Calculated properties

## ZrTi2N (space group Cmmm), pH: 7
a Pourbaix diagram (r2SCAN, with tabulated energies of ions and oxides) results
energy above the Pourbaix hull at pH = 7 and E = 1.23 V: 6.51 eV atom⁻¹
fraction of atoms, not counting oxygen and hydrogen, that pass into solution or the gas phase at pH 7 and a potential of 1.23 V: 25 %
V(O-containing solid products)/V(parent) at pH 7, E = 1.23 V: 1.6

## cubic SrVO3 (space group Pm-3m), pH: 7
a Pourbaix diagram (r2SCAN, with tabulated energies of ions and oxides) results
energy above the Pourbaix hull at pH = 7 and E = 1.23 V: 0.30 eV atom⁻¹
fraction of atoms, not counting oxygen and hydrogen, that pass into solution or the gas phase at pH 7 and a potential of 1.23 V: 100 %
V(O-containing solid products)/V(parent) at pH 7, E = 1.23 V: 0.0

## Heusler Cu2ZrAl, pH: 7
a Pourbaix diagram (r2SCAN, with tabulated energies of ions and oxides) results
energy above the Pourbaix hull at pH = 7 and E = 1.23 V: 5.05 eV atom⁻¹
fraction of atoms, not counting oxygen and hydrogen, that pass into solution or the gas phase at pH 7 and a potential of 1.23 V: 0.00 %
V(O-containing solid products)/V(parent) at pH 7, E = 1.23 V: 2.1

## Mn2Ga5 (space group P4/mbm), pH: 7
a Pourbaix diagram (r2SCAN, with tabulated energies of ions and oxides) results
energy above the Pourbaix hull at pH = 7 and E = 1.23 V: 4.93 eV atom⁻¹
fraction of atoms, not counting oxygen and hydrogen, that pass into solution or the gas phase at pH 7 and a potential of 1.23 V: 0.00 %
V(O-containing solid products)/V(parent) at pH 7, E = 1.23 V: 1.8

## PrAsSe (space group P4/nmm), pH: 7
a Pourbaix diagram (r2SCAN+rVV10, with tabulated energies of ions and oxides) results
energy above the Pourbaix hull at pH = 7 and E = 1.23 V: 4.53 eV atom⁻¹
fraction of atoms, not counting oxygen and hydrogen, that pass into solution or the gas phase at pH 7 and a potential of 1.23 V: 33 %
V(O-containing solid products)/V(parent) at pH 7, E = 1.23 V: 1.1

## CaScBi (space group I4/mmm), pH: 7
a Pourbaix diagram (r2SCAN, with tabulated energies of ions and oxides) results
energy above the Pourbaix hull at pH = 7 and E = 1.23 V: 5.76 eV atom⁻¹
fraction of atoms, not counting oxygen and hydrogen, that pass into solution or the gas phase at pH 7 and a potential of 1.23 V: 33 %
V(O-containing solid products)/V(parent) at pH 7, E = 1.23 V: 0.8